DFT results

We ran SevenNet-l3i5 (machine-learned potential) on AlIn2GaO6 (R3) and found that its mean atomic volume is 11.0 Å³ per atom.
When Cu2Se (Pn-3m, no. 224) is calculated with DFT (LDA), the mean atomic volume is 22.4 Å³ per atom. In experiments on Cu2Se (F-43m), the volume is 16.60 Å³/atom (diffraction).
When KScTi2O6 (I-42m, no. 121) is calculated with DFT-PBE, the mean atomic volume is 11.3 Å³ per atom.
When ZrNiGe2 (Pmn2_1, no. 31) is calculated with MACE-MPA-0 (machine-learned potential), the mean atomic volume is 16.4 Å³ per atom.
When Sn2CGe (P-4m2) is calculated with DFT-r2SCAN, the mean atomic volume is 21.9 Å³ per atom.
We ran r2SCAN+rVV10 on α-CsPbI3 (Pm-3m) (at 4 GPa) and found that its mean atomic volume is 42.8 Å³ per atom. Measurements on CsPbI3 (Pnma) at ambient pressure find a volume of 44.51 Å³/atom (295 K, diffraction).
We ran DFT-PBE on BAl2NP2 (P3m1) and found that its mean atomic volume is 14.4 Å³ per atom.
We ran DFT-PBEsol on Ag3Cd (P6_3/mmc, no. 194) (uniaxial [0001] strain of -1.5%) and found that its mean atomic volume is 17.2 Å³ per atom.
When Bi2Os2O7 (Fd-3m) is calculated with SevenNet-0 (machine-learned potential), the mean atomic volume is 13.0 Å³ per atom.
When NiClI (R3m, no. 160) (pressure: 4 GPa) is calculated with PET-OMat-S+D3(BJ) (machine-learned potential), the mean atomic volume is 21.0 Å³ per atom.
When Sn6PbSi3 (Cm, no. 8) (uniaxial [100] strain of -3%) is calculated with SevenNet-l3i5 (machine-learned potential), the mean atomic volume is 31.3 Å³ per atom.
When NaCd (Pmmn, no. 59) (uniaxial [100] strain of +1.2%) is calculated with WC, the mean atomic volume is 24.0 Å³ per atom.
When FeB2 (P6/mmm, no. 191) is calculated with DFT-PBEsol, the mean atomic volume is 7.1 Å³ per atom. As measured, FeB2 (P6/mmm) has a volume of 8.12 Å³/atom (diffraction).
When MnCuTe2 (P-3m1, no. 164) is calculated with RPBE, the mean atomic volume is 23.8 Å³ per atom.
When Sb4Se3Te3 (Cm) is calculated with DFT (LDA), the mean atomic volume is 28.4 Å³ per atom.
We ran PBE+D3 on black As and found that its mean atomic volume is 23.4 Å³ per atom. Experiment gives it a volume of 22.13 Å³/atom (diffraction).
We ran DFT (LDA) on Cd8S5Se3 (Pm, no. 6) (uniaxial [001] strain of +1%) and found that its mean atomic volume is 25.3 Å³ per atom.
We ran EAM (force field) on Fe7Co (Cmmm, no. 65) and found that its mean atomic volume is 11.7 Å³ per atom.
We ran DFT-PBEsol on GaBNAs (Pmn21) and found that its mean atomic volume is 12.6 Å³ per atom.
We ran SevenNet-l3i5 (machine-learned potential) on Bi2MnFeO6 (R3) and found that its mean atomic volume is 13.0 Å³ per atom.
We ran PET-MAD-S 1.6+D3(BJ) (machine-learned potential) on WSSe (P-3m1, no. 164) (-1% (0001) biaxial strain) and found that its mean atomic volume is 19.0 Å³ per atom.
We ran PET-OMat-S (machine-learned potential) on TiTa4NbC6 (P3m1, no. 156) and found that its mean atomic volume is 11.1 Å³ per atom.
When BaTaO3 (Pm-3m, no. 221) is calculated with DFT-PBE, the mean atomic volume is 13.9 Å³ per atom.
We ran PET-OMAD-S (machine-learned potential) on CoNiGe2 (Pmn2_1, no. 31) and found that its mean atomic volume is 12.9 Å³ per atom.
We ran DFT-PBE on bcc Ta and found that its mean atomic volume is 18.3 Å³ per atom. Measurements on it find a volume of 18.06 Å³/atom (diffraction).
We ran DFT-r2SCAN on MgCd2Te3 (Cmc2_1, no. 36) and found that its mean atomic volume is 34.8 Å³ per atom.
We ran GFN1-xTB (tight binding) on SiC (P-3m1, no. 164) (remark: doubtful: it relaxed to a cell whose proportions differ from the given one's by over 8%) and found that its mean atomic volume is 11.8 Å³ per atom. Experiment gives SiC (R3m) a volume of 10.33 Å³/atom (diffraction).
When Se (P3_121, no. 152) is calculated with r2SCAN+D3(BJ) (remark: doubtful: it relaxed to a cell whose proportions differ from the given one's by over 8%), the mean atomic volume is 27.0 Å³ per atom. In the lab, it shows a volume of 27.10 Å³/atom (diffraction).
When Cs2LiLuCl6 (Fm-3m, no. 225) (pressure: 1.5 GPa) is calculated with r2SCAN+SOC, the mean atomic volume is 26.7 Å³ per atom.
We ran SevenNet-0 (machine-learned potential) on SiSn (Ama2) and found that its mean atomic volume is 27.5 Å³ per atom.
When WMoO6 (P4/mmm, no. 123) is calculated with PET-OMat-S (machine-learned potential), the mean atomic volume is 14.1 Å³ per atom.
When rhombohedral LaAlO3 (R-3c) is calculated with RPBE, the mean atomic volume is 11.4 Å³ per atom. In the lab, it shows a volume of 11.05 Å³/atom (diffraction).